{"formula": "glauberite CaNa2O8S2", "xc": "r2SCAN", "bulk modulus [GPa]": 49}
{"formula": "PbCrO4", "sg": "P21/c", "experiment": "bulk modulus 57 GPa (powder, 295 K, X-ray diffraction in a diamond cell)", "xc": "r2SCAN", "bulk modulus [GPa]": 48}
{"formula": "rhombohedral Al3CoY2", "sg": "No. 166", "xc": "r2SCAN", "bulk modulus [GPa]": 86}
{"formula": "hexagonal B4CaMo", "sg": "No. 191", "xc": "r2SCAN", "bulk modulus [GPa]": 202}
{"formula": "triclinic C10H8CuN2O6PV", "sg": "No. 2", "xc": "r2SCAN+rVV10", "bulk modulus [GPa]": 22}
{"formula": "tetragonal CrO4Pt", "sg": "No. 109", "xc": "r2SCAN", "bulk modulus [GPa]": 253}
{"formula": "ThWB4", "sg": "Cmmm", "xc": "r2SCAN", "bulk modulus [GPa]": 235}
{"formula": "trigonal Ca3Ni2P4Zn2", "sg": "No. 164", "xc": "r2SCAN", "bulk modulus [GPa]": 84}
{"formula": "rhombohedral B2CaO6Pt", "sg": "No. 148", "xc": "r2SCAN", "bulk modulus [GPa]": 139}
{"formula": "Zr6Ti12O", "sg": "R-3m", "xc": "r2SCAN", "bulk modulus [GPa]": 111}
{"formula": "trigonal BiO6PdSn", "sg": "No. 163", "xc": "r2SCAN", "bulk modulus [GPa]": 149}
{"formula": "monoclinic S2Ta3Te4", "sg": "No. 12", "xc": "r2SCAN+rVV10", "bulk modulus [GPa]": 34}
{"formula": "LaPdCu2Ga2", "sg": "Cmmm", "xc": "r2SCAN", "bulk modulus [GPa]": 108}
{"formula": "tetragonal B2Ru5SiTa2", "sg": "No. 127", "xc": "r2SCAN", "bulk modulus [GPa]": 308}
{"formula": "monoclinic CuHf4Si4", "sg": "No. 12", "xc": "r2SCAN", "bulk modulus [GPa]": 161}
{"formula": "tetragonal Pd9VZn2", "sg": "No. 123", "xc": "r2SCAN", "bulk modulus [GPa]": 175}